First-principles data

DFT (r2SCAN) run on CaPt₃B (P4mm) finished: modulus of rigidity (G) = 41.2 GPa, modulus of elasticity = 115 GPa
DFT (r2SCAN) run on FePd₃ (P6₃/mmc) finished: E_form = -0.15 eV atom⁻¹; vs measured: FePd3 (Pm-3m): formation enthalpy = -63.99 kJ/mol (high-temperature direct synthesis calorimetry)
DFT (r2SCAN) run on Rb₂SbF₅ (I4mm) finished: volumetric mass density = 3.93 g/cm3, decomposition energy ΔEd (compound minus competing phases) = 58 meV atom⁻¹, E_coh per atom = 3.83 eV atom⁻¹
hybrid DFT (HSE06) run on SrLa₂O₄ (I-42d) finished: calculated lowest direct bandgap = 5.43 eV
DFT (PBE) run on Ba₂GaGeN (P2₁/m) finished: total magnetic moment per atom = 0.00 μB/atom
DFT (PBE) run on ZrSiO4 (I41/amd) finished: modulus of rigidity (G) = 96.9 GPa, modulus of elasticity = 251 GPa; vs measured: shear modulus = 109 GPa (zircon, single crystal, 298 K, isotropic average, nonmetamict), Young's modulus = 195 GPa (zircon, 298 K)
r²SCAN+D4 run on Hg₂BrCl (I4mm) finished: volume = 29.2 Å³ per atom
DFT (r2SCAN) run on β-Y2NCl3 (C2/m) finished: E_form = -2.46 eV atom⁻¹
DFT (PBE) run on Rb₂IrF₆ (P-3m1) finished: E_form = -2.19 eV atom⁻¹
DFT (r2SCAN) run on LiWS₂ (P-1) finished: volumetric mass density = 6.78 g/cm3, decomposition energy ΔEd (compound minus competing phases) = 106 meV atom⁻¹, E_coh per atom = 4.83 eV atom⁻¹
hybrid DFT (HSE06) run on KCuO (I4/mmm) finished: calculated energy gap = 2.84 eV
hybrid DFT (HSE06) run on KY(SO₄)₂ (P-3m1) finished: E_form = -2.18 eV atom⁻¹